Calculated properties

Co2TiIn (space group P63/mmc)
functional: DFT (r2SCAN)
volume: 14.7 Å³ per atom

ZrSnN2 (space group R3m, rhombohedral)
functional: r2SCAN+rVV10
density: 6.25 g/cm³
energy above competing phases: 284 meV/atom
cohesive energy: 5.58 eV/atom

Co2Fe4O9 (space group P-3c1, trigonal)
functional: DFT (r2SCAN)
largest atomic moment: 3.70 μB
magnetisation: 0.00 T
lead of parallel spins over the best other order: -264 meV per magnetic atom

HfVO3 (space group R3c), double counting: following, bands: r2scan, kelvin: 600
functional: r2SCAN+DMFT at 600 K, paramagnetic
gap of the paramagnet by DMFT: 3.4 eV
paramagnet's largest lasting local moment along one axis by DMFT: 2.88 μB
largest instantaneous local moment along one axis by DMFT: 2.97 μB

Hf3FeCo2N (space group F-43m)
functional: DFT (r2SCAN)
density: 12.15 g/cm³
energy above competing phases: 67 meV/atom
cohesive energy: 6.16 eV/atom
states at Fermi level: 0.51 per eV per atom

AuSbO2 (space group Cmcm, orthorhombic)
functional: r2SCAN+rVV10
density: 9.58 g/cm³
energy above competing phases: 351 meV/atom
cohesive energy: 3.90 eV/atom
states at Fermi level: 0.20 per eV per atom

WOs3(0001) surface (space group P6_3/mmc, hexagonal)
functional: DFT (r2SCAN)
surface energy: 2.90 J/m²

Fe2MnGe (space group P4/mmm)
functional: DFT (r2SCAN)
largest atomic moment: 2.84 μB
magnetisation: 1.76 T
size of the spin polarisation at Fermi level: 24 %
lead of parallel spins over the best other order: 45.2 meV per magnetic atom
measured: Fe2MnGe (hexagonal DO19, P63/mmc): saturation moment per atom = 1.255 μB (5 K, vibrating sample magnetometry)

AlSi3 (space group Pmma, orthorhombic)
functional: DFT (r2SCAN)
volume: 19.2 Å³ per atom

V6SnSb (space group Pm-3, cubic)
functional: DFT (r2SCAN)
volume: 14.9 Å³ per atom

RbTiTe2(10-14) surface (space group R-3m, rhombohedral)
functional: DFT (r2SCAN)
surface energy: 0.15 J/m²

In3P2 (space group Cmc2_1, orthorhombic)
functional: r2SCAN+rVV10
volume: 26.3 Å³ per atom